At the r²SCAN+D4 level, AlOCl (Pmmn) shows a V/N of 14.8 Å³/atom. When AlOCl (Pmmn) is measured, the volume is 16.71 Å³/atom (diffraction). According to revPBE+D3, hexagonal Sc3In (P6_3/mmc) has a V/N of 21.9 Å³/atom. When it is measured, the volume is 23.13 Å³/atom (diffraction). At the revTPSS level, C15 HfZn2 (Fd-3m) shows a local spin moment on Hf of 0.32 μ_B. According to LAK, AuTeI (P2_1/c) has a V/N of 36.8 Å³/atom. As measured, it has a volume of 32.36 Å³/atom (diffraction). According to revTPSS, β-Mo2N has a second-order elastic constant C33 of 417 GPa, a second-order elastic constant C44 of 51.7 GPa and a second-order elastic constant C66 of 157 GPa. At the HSEsol level, rock-salt TaC (Fm-3m) shows a bulk modulus of 367 GPa. Experiment gives it a bulk modulus of 330 GPa (298 K, isothermal). According to revPBE+D3, vacancy-ordered double perovskite Cs2SnI6 has a V/N of 44.5 Å³/atom. Experimentally, it has a volume of 43.67 Å³/atom (293 K, diffraction). According to PBE+D3, tremolite Ca2Mg5Si8O22(OH)2 has a static ε_r of 6.9. In experiments on Ca2Mg5Si8O22(OH)2 (C2/m), the static permittivity is 7.6 (tremolite). At the vdW-DF-cx level, Tl2Hg3S4 (C2/c) shows a ΔH_f of -0.23 eV atom⁻¹. At the G0W0 and the Bethe-Salpeter equation, for the lowest exciton, which may be dark or indirect level, KIn(TeO3)2 (Pnma) (geometry optimized with r2SCAN) shows a calculated E_g (optical) of 4.31 eV. At the DFT-PBE level, rock-salt YbS (Fm-3m) (remark: the same as its TO mode, since it is a metal in this method) shows a longitudinal optical phonon frequency at the Γ point of 215 1/cm. Experimentally, it has a zone-centre LO phonon of 272 cm⁻¹ (IR). At the r²SCAN0 level, cubic SiP2O7 (Pa-3) shows a highest Γ-point phonon frequency including LO-TO splitting of 1408 1/cm. According to B3LYP, YAG (Y3Al5O12) (Ia-3d) has a ΔH_f of -3.65 eV atom⁻¹. Experiment gives it a formation enthalpy of -7177 kJ/mol (298 K, calorimetry). At the r²SCANh level, Sn2Ta2O7 (Fd-3m) (on the r2SCAN structure) shows a calculated smallest direct gap of 2.38 eV. According to PBE0, B6P (R-3m) has a calculated E_gap of 3.96 eV. Experiment gives it a band gap of 3.3 eV (boron carbide type, 300 K, indirect, E perpendicular to c, optical absorption). According to HISS, zircon (ZrSiO4) (geometry optimized with r2SCAN) has a calculated smallest direct gap of 7.74 eV.